cubic Co8Fe4Si3Ge (Pm-3m, cubic)
functional: DFT (r2SCAN)
magnetic moment: 1.50 μ_B/atom

cubic Fe3IrN (Pm-3m, cubic)
functional: r2SCAN-L
magnetic moment: 1.59 μ_B/atom

cubic VCo2Si (Fm-3m, cubic)
functional: HSE12s
magnetic moment: 0.75 μ_B/atom

Fe7Ni (Pmmm), -2.25% biaxial strain in the (001) plane, other dimensions held
functional: optPBE-vdW
magnetic moment: 2.13 μ_B/atom

triclinic C5H10N2NiO8 (P-1, triclinic)
functional: BEEF-vdW
magnetic moment: 0.08 μ_B/atom

La6GdSe8 (Fm-3m), -3.6% biaxial strain in the (001) plane, other dimensions held
functional: DFT (r2SCAN)
magnetic moment: 0.49 μ_B/atom

CrCo2CuN (P4/mmm)
functional: BEEF-vdW
magnetic moment: 0.86 μ_B/atom

orthorhombic IrCo3Ni (Imm2, orthorhombic), biaxial ε_∥ = -1%, (010) plane
functional: rVV10
magnetic moment: 0.00 μ_B/atom

trigonal In2CoAu3Sn3 (P3m1, trigonal)
functional: DFT-PBEsol
remark: not the ground state
magnetic moment: 0.18 μ_B/atom

monoclinic CoPd3In2 (Cm, monoclinic)
functional: HSEsol
magnetic moment: 0.32 μ_B/atom

monoclinic Mo2NbTe6 (C2/m, monoclinic), at the lattice parameters of Mo2VTe6
functional: r2SCAN+rVV10
magnetic moment: 0.09 μ_B/atom

tetragonal Li4MnTe4 (I-42m, tetragonal)
functional: hybrid DFT (HSE06)
magnetic moment: 0.33 μ_B/atom

orthorhombic Ti2CrCN2 (Fmm2, orthorhombic), at 12 GPa
functional: MS-B86bl
magnetic moment: 0.00 μ_B/atom

tetragonal FeCo8 (I4/mmm, tetragonal), -2% uniaxial deformation along [100]
functional: DFT-PBEsol
magnetic moment: 1.70 μ_B/atom

orthorhombic SrPdFeAs2 (F222, orthorhombic), +2.4% uniaxial deformation along [001]
functional: MN15-L
magnetic moment: 0.00 μ_B/atom

tetragonal FeCo2Sn (P4/mmm, tetragonal)
functional: rMS-RPBEl
magnetic moment: 1.41 μ_B/atom
experimental value: FeCo2Sn (Fm-3m): saturation moment per atom = 1.295 μB (film, 5 K, magnetometry)